DFT results

| compound | symmetry | system | measured | functional | remark | result |
|---|---|---|---|---|---|---|
| W₂RuNi | Pmm2 | under uniaxial strain of +2% in the [001] direction, other dimensions fixed | - | r2SCAN-L | - | average Fermi velocity 3.293 10⁵ m/s; E_strain 6.747 meV/atom; uniaxial stress (tension positive) 7.957 GPa |
| Cd2SnSiAs4 | I-42m | - | - | vdW-DF-cx | - | DOS near E_F (about ±0.2 eV) 0.118 states/eV per atom |
| LaScGa₄ | P6/mmm | - | - | hybrid DFT (HSE06) | without LO-TO splitting | top zone-centre optical mode 230 cm⁻¹ |
| Cs₂Li₂HfSe₄ | C222 | - | - | DFT (PBEsol) | - | cell volume per atom 31 Å3/atom |
| Ni2B | P63/mmc | - | Ni2B (I4/mcm): volume 8.82 Å³/atom (diffraction) | hybrid DFT (HSE06) | - | cell volume per atom 9 Å3/atom |
| In2Ga3As4Sb | R3m | -2% biaxial strain in the (0001) plane | - | hybrid DFT (HSE06) | - | E_strain 8.786 meV/atom; average in-plane normal stress (+ tensile, − compressive) -2.754 GPa |
| CuGaSTe | I2₁2₁2₁ | - | - | hybrid DFT (HSE06) | - | calculated bandgap 1.3 eV |
| LiZnAs | P63/mmc | - | - | PET-OMAD-S (machine-learned potential) | - | wavenumber of the lowest-lying optical phonon at the Brillouin zone centre (negative if imaginary) -100.7 cm⁻¹ |
| ordered Hf₀.₅Ti₁.₅Zn | P4mm | keeping the HfTi₃Cu₂ lattice | - | r2SCAN+SOC | - | calculated bandgap 0.0 eV |
| W₂AgRh | Pmm2 | - | - | PET-OMat-S (machine-learned potential) | - | wavenumber of the lowest-lying optical phonon at the Brillouin zone centre (negative if imaginary) 57.52 cm⁻¹ |
| TiNbCN | Pmma | - | - | DFT (r2SCAN) | - | E_f -1.2 eV atom⁻¹ |
| Pb₅Si₃ | Cm | - | - | hybrid DFT (HSE06) | - | cell volume per atom 32 Å3/atom |
| PdPtSb2 | P-3m1 | - | - | PBEsol+DMFT | - | maximum long-time d-shell magnetic moment in the paramagnetic phase 0.020 μ_B; maximum instantaneous local moment of a d shell 0.712 μ_B; quasiparticle mass enhancement 1.010 |
| LiNbO3-type MgSiO₃ | - | - | MgSiO3 (enstatite, Pbca): density 3.19 g/cm³ (initial density before shock) | DFT (r2SCAN) | - | theoretical density 3.991 g/cc; mean nearest-neighbour distance 1.804 Å; unit-cell edge length a 4.825 Å; length of lattice vector c 12.43 Å; mean distance d_avg of the 6 nearest atoms from the Si site 1.808 Å |
| Ta4WRe | P4/mmm | - | - | HSEsol | without LO-TO splitting | top zone-centre optical mode 209 cm⁻¹ |
| VRuIrGa | F-43m | at a pressure of 1.5 GPa | - | r2SCAN+rVV10 | - | total magnetic moment per atom 0.3 Bohr magnetons per atom |
| MnNiO₂ | Cmmm | - | - | N12 | - | E_f -0.9 eV atom⁻¹ |
| MnFeIr₂ | I-4m2 | - | - | PET-OMat-S (machine-learned potential) | - | wavenumber of the lowest-lying optical phonon at the Brillouin zone centre (negative if imaginary) 141.7 cm⁻¹ |
| HfIn₂ | P4/mmm | - | - | HSEsol | - | wavenumber of the lowest-lying optical phonon at the Brillouin zone centre (negative if imaginary) 66.52 cm⁻¹ |
| In₆GaP₄As₃ | R3m | - | - | GW (G0W0 from r2SCAN) | - | calculated bandgap 0.9 eV |
| ordered YSb₀.₂As₀.₈ | Immm | - | - | SevenNet-0 (machine-learned potential) | - | G_Hill 31.03 GPa; Hill-averaged Young's modulus 81.05 GPa; Voigt-Reuss-Hill Poisson ratio ν_VRH 0.306; longitudinal wave speed c_L in a polycrystal 4.475 km s⁻¹; v_t (polycrystal) 2.367 km s⁻¹; elastic Debye temperature θ_D 266.0 K |
| NaHS | C2 | - | - | HSEsol | - | calculated smallest valence-to-conduction band gap at the same k-point 4.262 eV |
| NiNb₂O₆ | C2/m | - | NiNb2O6 (columbite, orthorhombic, Pbcn): highest zone-centre phonon 882 cm⁻¹ (powder, 300 K, micro-Raman) | PET-OMat-S (machine-learned potential) | without LO-TO splitting | top zone-centre optical mode 835 cm⁻¹ |
| ordered Mg₀.₅Hg₀.₅S₀.₇₅Te₀.₂₅ | Cmmm | - | - | hybrid DFT (HSE06) | - | cell volume per atom 22 Å3/atom |
| Cd₅ZnSeS₃Te₂ | Cm | -2% (010) biaxial strain | - | DFT (PBEsol) | - | wavenumber of the lowest-lying optical phonon at the Brillouin zone centre (negative if imaginary) 29.78 cm⁻¹ |
| AuCuSb | F-43m | - | - | hybrid DFT (HSE06) | - | wavenumber of the lowest-lying optical phonon at the Brillouin zone centre (negative if imaginary) 93.13 cm⁻¹ |
| Hf₂VS₃Se₃ | P3m1 | - | - | optB88-vdW | doubtful: it includes the strain energy of another functional's geometry | E_f -1.3 eV atom⁻¹ |
| L12 FePt₃ | Pm-3m | +1.6% (001) biaxial strain | - | PET-OMat-S (machine-learned potential) | not the ground state; without LO-TO splitting | top zone-centre optical mode 178 cm⁻¹ |
| VWN₂ | P-62m | - | - | DFT (r2SCAN) | - | theoretical density 11.58 g/cc; mean nearest-neighbour distance 2.124 Å; unit-cell edge length a 4.871 Å; length of lattice vector c 5.500 Å; average distance d_avg from W to the 6 nearest atoms 2.130 Å; average distance d_avg from V to the 6 nearest atoms 2.125 Å |
| ordered Hf₀.₅Ti₀.₅GeO₄ | I-4 | - | - | DFT (r2SCAN) | - | static ε_r 23 |
| NbWSe4 | P2/m | on the lattice of NbWS4 | - | DFT (PBEsol) | - | DOS near E_F (about ±0.2 eV) 0.519 states/eV per atom |
| ordered Bi₂PSe₁.₅S₀.₅ | Cm | - | - | hybrid DFT (HSE06) | - | calculated bandgap 0.5 eV |